Computed values

[a Pourbaix diagram (r2SCAN+rVV10, with tabulated energies of ions and oxides)] Bi3O2Se3 [No. 139]: max. dissolved or volatilized atom fraction (O and H not counted, pH 7, E = −0.7 to 0.7 V) = 50 %, volume ratio of oxygen-containing solid products to the parent phase at its least stable potential between −0.7 and 0.7 V at pH 7 = 0.0, highest energy above the Pourbaix hull at pH 7 for potentials from −0.7 to 0.7 V = 1.06 eV per atom